Computed values

formula	symmetry	system	measured	method	result
TaNiSi	#62	spin-restricted	-	r2SCAN	density 11.19 g/cm³; cohesive energy 6.47 eV atom⁻¹; D(EF) 0.526 per eV per atom
Cs2AuVS4	#70	-	-	r2SCAN+rVV10	density 4.47 g/cm³; formation energy ΔEcp relative to the most competing phases 7 meV/atom; cohesive energy 3.94 eV atom⁻¹
rhombohedral BiAlO3	#161	-	-	vdW-DF3-opt2	ΔHf -2.29 eV atom⁻¹
U2BN	#164	-	-	r2SCAN	density 14.40 g/cm³; cohesive energy 6.30 eV atom⁻¹; D(EF) 0.869 per eV per atom
Na2Si2O5	#37	-	Na2Si2O5 (P21/c): volume = 13.09 Å³/atom (diffraction)	r2SCAN	atomic volume 13.7 A^3/atom
BaAg2S2	#164	element: Ag	-	PBEsol, harmonic	lowest non-acoustic phonon frequency at Γ using the PBEsol functional (negative values denote imaginary modes) 54 cm^-1; highest Γ-point phonon frequency without LO-TO splitting (PBEsol) 258 cm^-1; PBEsol-calculated frequency of the lowest-lying cell-doubling phonon (negative for an unstable mode) 20 cm^-1; most negative phonon frequency (PBEsol, 0 if no imaginary modes) 0 cm^-1; highest phonon frequency calculated with PBEsol 267 cm^-1; mean vibrational frequency calculated with the PBEsol functional 130 cm^-1
Li2BeF4	#227	metal: Li	-	r2SCAN	cathodic limit vs. Li 1.03 V; theoretical Li capacity of the first reduction plateau 542 mAh/g; oxidative stability limit versus lithium 6.40 V; specific capacity for lithium removal in the first oxidation step 271 mAh/g
VF2	#60	-	VF2 (P42/mnm): density = 3.96 g/cm³ (293 K)	r2SCAN+U+rVV10	density 4.07 g/cm³
NaAlH4	Cmc21	no spin	NaAlH4 (I41/a): volume = 11.92 Å³/atom (diffraction)	r2SCAN	atomic volume 10.2 A^3/atom
Cs2ZrCl6	Fm-3m	-	Cs2ZrCl6 (Fm-3m): optical gap = 4.77 eV (nanostructure, UV-visible absorption onset)	HSE06	calculated min. direct gap 4.97 eV
ThTc2Ru2B4	#13	spin-restricted	-	r2SCAN	atomic volume 12.8 A^3/atom
KPb5F11	Amm2	-	-	HSE06	calculated min. direct gap 4.58 eV
CsPbPS4	Pnma	-	volume = 28.09 Å³/atom (293 K, diffraction)	PBEsol	atomic volume 27.6 A^3/atom
TiCl3	#71	-	-	r2SCAN+rVV10	maximum local moment m_max 0.79 μ_B; saturation magnetization 0.13 T; abs(P(EF)) 100 %; energy by which FM order is favored over the best competing order 1 meV per magnetic atom
CoInCrS4	#74	-	-	r2SCAN	maximum local moment m_max 2.72 μ_B; saturation magnetization 0.00 T; energy by which FM order is favored over the best competing order -44 meV per magnetic atom
Ba2CeMoO6	#87	-	-	r2SCAN+U	maximum local moment m_max 1.06 μ_B; saturation magnetization 0.00 T; energy by which FM order is favored over the best competing order -24 meV per magnetic atom
CsTlTa2S6	#8	-	-	HSE06	calculated min. direct gap 1.87 eV
FeVO4	#63	-	FeVO4 (P-1): formation enthalpy = -277.72 kcal/mol (298 K)	PBE	ΔHf -1.86 eV atom⁻¹
Fe3Co2Ga	#99	-	-	r2SCAN	ΔHf -0.17 eV atom⁻¹
NaTl3	#139	-	-	r2SCAN	calculated bandgap 0.00 eV
U4BeSi3	Pmmn	-	-	r2SCAN	density 12.21 g/cm³; cohesive energy 5.24 eV atom⁻¹; D(EF) 0.80 per eV per atom
InTeI	#14	-	-	HSE06	calculated min. direct gap 2.41 eV
CrCu2ZnGa2	#123	-	-	r2SCAN	maximum local moment m_max 3.22 μ_B; saturation magnetization 0.00 T; abs(P(EF)) 0.0 %; energy by which FM order is favored over the best competing order -106 meV per magnetic atom
KB3O5	#9	-	K2B6O10 (phase not stated): formation enthalpy = -1107.4 kcal/mol (polycrystal, 298 K, solution calorimetry)	PBE	ΔHf -2.41 eV atom⁻¹
Ti2Sb	I4/mmm	-	-	r2SCAN	ΔHf -0.55 eV atom⁻¹
BaTi2OTe2	#123	-	-	r2SCAN	ΔHf -1.75 eV atom⁻¹
KIr3Te6	R-3	no spin	-	r2SCAN+rVV10	bulk elastic modulus 24 GPa
In2SnBr6	#146	-	-	r2SCAN+rVV10	magnetic moment per atom 0.00 Bohr magnetons per atom
CrO2	#60	-	CrO2 (P42/mnm): formation enthalpy = -598 kJ/mol (298 K)	r2SCAN+U	ΔHf -2.04 eV atom⁻¹
Ag2FeCl4	I-42m	-	-	r2SCAN+U	calculated min. direct gap 2.61 eV
ordered Cs0.5K0.5H	#141	start: HSE06	-	G0W0 from HSE06	smallest direct quasiparticle gap from G0W0 on top of HSE06 5.47 eV; G0W0 offset of the lowest direct gap above the band gap (HSE06 starting point) 0.02 eV
VBr4	#10	-	-	r2SCAN+rVV10	calculated min. direct gap 0.64 eV